crystal  space group  system  experiment  theory  calculated band gap [eV]
beta-cristobalite O₂Si  No. 122  +3% (001) biaxial strain  unstrained O2Si (amorphous, fused silica): band gap = 9.0 eV (298 K)  HSE06@PBE  7.53
AlRu₃  No. 223  -  -  GGA-PBEsol  0.00
Ni₂PtTi  No. 225  -  -  DFT-LDA  0.00
TiTaMoAl5  P4/mmm  -  -  DFT-LDA  0.00
YScGa2N4  P4mm  on the lattice of YScIn2N4  -  GGA-PBE  0.22
CdHgS₂  No. 156  at 4 GPa  -  PBE0  2.05
zinc-blende CdSe  No. 216  at 3 GPa  CdSe (sphalerite, F-43m) at ambient pressure: band gap = 1.7 eV (300 K, direct)  GW (G₀W₀@PBEsol)  1.34
GeSi₃  No. 115  applied [110]–[001] shear of +1.5%  -  GW (G₀W₀@PBE)  0.79
InAlN2  P3m1  -3.6% biaxial strain in the (10-10) plane  Al0.5In0.5N (alloy, wurtzite, P63mc): optical gap = 2.56 eV (film, sputtered on sapphire, degenerate n-type 10^20-10^21 cm-3, Burstein-Moss shifted)  HSE06@PBE  2.17
fluorite-type Cl₂Sr  No. 225  at 1.5 GPa  Cl2Sr (Fm-3m) at ambient pressure: band gap = 7.5 eV (Cl K and L2)  HSE06@PBE  6.82
MgIn2S4  Fd-3m  -  -  HSE06@PBE  2.70
CsCdH3  Pm-3m  -  -  GGA-PBE  0.00
rutile GeO2  P42/mnm  -  band gap = 4.68 eV (rutile, 10 K, optical absorption)  DFT-LDA  1.56
AgAlO₂  No. 194  at 2 GPa  AgAlO2 (Pna21) at ambient pressure: band gap = 2.83 eV  r²SCAN  2.02
Br₂Sr  No. 225  cell parameters taken from SrCl₂  -  GGA-PBE  4.21
CdPtF6  R-3  -  -  GGA-PBEsol  2.19